First-principles data

Task: estimate the DFT-PBE result for NiRuGe₂ (P2₁).
Answer: N(E_F) 0.150 states/eV per atom

Q: What does DFT-PBEsol give for Ge substituting for Al (site 1 of 2) in AlF3 (Cmcm) (1 in 6)?
A: The length of lattice vector a is 7.056 Å, the unit-cell parameter b is 12.17 Å, the c is 7.221 Å, the average nearest-neighbor distance at the 6-coordinate dopant site is 1.969 Å and the atomic volume change ΔΩ/Ω_0 is 3.003 %.

Task: estimate the PBE+D3(BJ) result for a sheet of W2S3Te (Pmc21) (1 layer).
Answer: cleavage energy 0.58 J m⁻²

Q: What does MACE-MPA-0+D3(BJ) (machine-learned potential) give for a 2D form of InSbSe₃ (R3m) (2 layers)?
A: The cleavage energy is 0.37 J m⁻².

Q: What does DFT-PBEsol give for a N(O) center (next to 1 W) in tetragonal WO₃ (P4/ncc) (4.17% N)?
A: The cell spin magnetic moment is 1 μB and the max. atomic spin moment m_s is 0.340 μB.

Q: What does HSEsol give for the rutile VO₂(100) surface (P4₂/mnm) (11.3 Å film)?
A: The max. atomic spin moment m_s is 1.065 μB.

Q: What does PBE+D3(BJ) give for Ga₂TeSe (P3m1)?
A: The bulk modulus B is 29 GPa.

Q: What does PW91 give for an Au(Mn) center in MnRb₂S₂ (Ibam) (1 in 6) (remark: not the ground state; doubtful: it includes the strain energy of another functional's geometry)?
A: The substitution energy E_sub is 1.49 eV.

Task: estimate the DFT-PBE result for the hexagonal ZnTe(101̄0) surface (P6₃mc) (15.1 Å film).
Answer: average nearest-neighbour interatomic distance 2.630 Å, film thickness measured between the outermost atomic centers 13.01 Å and minimum interatomic distance 2.546 Å

Task: estimate the DFT-PBE result for Al₃Y₂LaO₉ (P3̄m1).
Answer: hole effective mass (harmonic mean over directions) 0.820 m_0

Task: estimate the DFT (LDA) result for the (11-20) surface of Si2GeSn (R3m) (8.2 Å film, hydrogen-capped).
Answer: ionization potential 4.70 eV

Task: estimate the r²SCAN+D3(BJ) result for NaCsSe (F4̄3m).
Answer: volume per atom 39.6 Å^3/atom
Experiment gives NaCsSe (P4/nmm) a volume of 33.56 Å³/atom (diffraction).